[DFT (r2SCAN)] Al4GeHfO10 in Amm2: static εr = 17
[DFT (LDA)] RbTaO3 in Pm-3m, on the lattice of KTaO3: static εr = 108; vs measured: unstrained RbTaO3 (Pm-3m): static permittivity 1500 (300 K, LCR meter)
[r²SCAN+D3(BJ)-ATM] trigonal Y2CF2 in P-3m1, No. 164: static εr = 25
[DFT (PBEsol)] monoclinic PbSnAu2Ag2O4 in C2, No. 5, +0.5% biaxial strain in the (001) plane (remark: doubtful): static εr = 16
[DFT (PBEsol)] wurtzite-kesterite ZnCu2SiS4, +0.75% biaxial strain in the (001) plane: static εr = 10
[DFT (r2SCAN)] K3RbSeTe in R3m: static εr = 6
[DFT (r2SCAN)] monoclinic In2SSe2 in Cc, No. 9: static εr = 13
[DFT (PBEsol)] monoclinic Cu2ThK2S4 in C2/m, No. 12, +1% biaxial strain in the (100) plane (remark: doubtful): static εr = 12
[DFT (PBEsol)] rhombohedral AgBi4LaS8 in R3m, No. 160: static εr = 21
[DFT (PBEsol)] orthorhombic ZnAg2O2 in Ibam, No. 72 (remark: doubtful): static εr = 8
[DFT (PBEsol)] ScVO4 in P2/c: static εr = 38
[DFT (r2SCAN)] monoclinic CaSbO2Cl in P2_1/m, No. 11, +2% biaxial strain in the (001) plane: static εr = 16
[DFT (r2SCAN)] tetragonal GaAgS2, +1.5% uniaxial strain along [001]: static εr = 9; vs measured: unstrained GaAgS2 (I-42d): static permittivity 8.41 (average over crystal directions)
[AM05] antifluorite Li2O, +0.8% biaxial strain in the (110) plane: static εr = 8; vs measured: unstrained Li2O (Fm-3m): static permittivity 6 (at 7-15 GHz, before irradiation, microwave cavity perturbation)
[DFT (PBEsol)] tetragonal Pt2Rb3KH4 in P-4m2, No. 115, -2.4% uniaxial strain along [100], other dimensions held: static εr = 7
[r²SCAN+D3(BJ)] rhombohedral IrLiSe2 in R-3m, No. 166, on the lattice of LiIrS2 (remark: doubtful): static εr = 19
[DFT (r2SCAN)] MgBeZnSe3 in P3m1: static εr = 8
[r²SCAN+D3(BJ)-ATM] cubic Mg2RbCsCl6 in Fm-3m, No. 225: static εr = 8
[DFT (r2SCAN)] rhombohedral Lu4SiGe3O14 in R-3m, No. 166: static εr = 19
[DFT (r2SCAN)] InScMo2O8 in P-3m1, on the lattice of InAlMo2O8: static εr = 13
[DFT (PBEsol)] monoclinic OsRb2O2F4 in C2/m, No. 12 (remark: doubtful): static εr = 9
[r²SCAN+D3(BJ)-ATM] SrCl4 in P-1: static εr = 9
[DFT (PBEsol)] monoclinic Rh2Zn2InScO8 in C2/m, No. 12 (remark: doubtful): static εr = 14
[DFT (r2SCAN)] rhombohedral AlAgSe2 in R-3m, No. 166: static εr = 10
[DFT (r2SCAN)] YInGaAlN4 in Pm: static εr = 12
[DFT (PBEsol)] monoclinic SnNa2O3 in C2/c, No. 15: static εr = 7
[DFT (r2SCAN)] BAl2N3 in Cc, +2% biaxial strain in the (100) plane, other dimensions held: static εr = 10
[DFT (PBEsol)] wurtzite-derived Zn2PN3, +2% biaxial strain in the (010) plane, other dimensions held: static εr = 12
[DFT (PBEsol)] tetragonal ordered Cs1.5Rb0.5S in P-4m2, No. 115, at 0.5 GPa: static εr = 7
[DFT (PBEsol)] scheelite-type MoBaO4, +2.4% uniaxial strain along [100]: static εr = 10; vs measured: unstrained MoBaO4 (I41/a): static permittivity 9.3 (ceramic, microwave frequency)
[DFT (PBEsol)] reidite-type HfSiO4, -2.4% biaxial strain in the (110) plane: static εr = 15; vs measured: unstrained HfSiO4 (amorphous): static permittivity 15
[DFT (PBEsol)] tetragonal TaScO4 in I4_1/a, No. 88: static εr = 60